Computed values

Ta4Na2O11 [R-3c, rhombohedral] was studied in HSE06+D3, where its formation energy per atom equals -2.8 eV atom⁻¹.

TlAsSe2 [P21/c, monoclinic] was studied in HSEsol, where its formation energy per atom equals -0.2 eV atom⁻¹.

Within r²SCAN0, orthorhombic NbAgO3 [Pbcm, orthorhombic] is found to have a formation energy per atom of -2.1 eV atom⁻¹.

Within BEEF-vdW, with its ensemble's spread, TmPt3 [Pm-3m] is found to have a formation energy per atom of -1.1 eV atom⁻¹. As measured, it has a formation enthalpy of -364.4 kJ/mol (powder, direct synthesis calorimetry).

EuK2GeSe5 [P21/c, monoclinic] was studied in revPBE (remark: it relaxed far from the starting structure), where its formation energy per atom equals -1.0 eV atom⁻¹.

Within BEEF-vdW, MnCu6La4S10 [P-1, triclinic] is found to have a formation energy per atom of -1.2 eV atom⁻¹.

IrHo [Pm-3m, cubic] was studied in optB86b-vdW, where its formation energy per atom equals -0.9 eV atom⁻¹. When it is measured, the formation enthalpy is -0.836 eV/atom (298 K, high temperature calorimetry).

Cu3PS4 [Pmn21] was studied in r²SCAN+rVV10, where its formation energy per atom equals -0.4 eV atom⁻¹.

B1 CaSe was studied in SCAN, where its formation energy per atom equals -2.3 eV atom⁻¹. In the lab, it shows a formation enthalpy of -88 kcal/mol (298 K).

cubic ZrN was studied in B3LYP, where its formation energy per atom equals -1.8 eV atom⁻¹. In experiments on ZrN (Fm-3m), the formation enthalpy is -88 kcal/mol, or -1.91 eV/atom (rock-salt, 298 K).

Within PBE, potassium red bronze (Mo3KO9) is found to have a formation energy per atom of -2.0 eV atom⁻¹.

γ-Ag2WO4 [Fd-3m] was studied in BEEF-vdW, where its formation energy per atom equals -1.3 eV atom⁻¹. Experimentally, Ag2WO4 (phase not stated) has a formation enthalpy of -221.2 kcal/mol (298 K).

Within MS2, chalcopyrite InCuTe2 is found to have a formation energy per atom of -0.2 eV atom⁻¹. In experiments on InCuTe2 (I-42d), the formation enthalpy is -107.1 kJ/mol.

cubic BAs [F-43m] was studied in r2SCAN, where its formation energy per atom equals -0.1 eV atom⁻¹.

Lu5In3 [P63/mcm] was studied in optB86b-vdW, where its formation energy per atom equals -0.3 eV atom⁻¹.

Within optB88-vdW, Ti3O5(OH)2 [C2/m] is found to have a formation energy per atom of -2.7 eV atom⁻¹.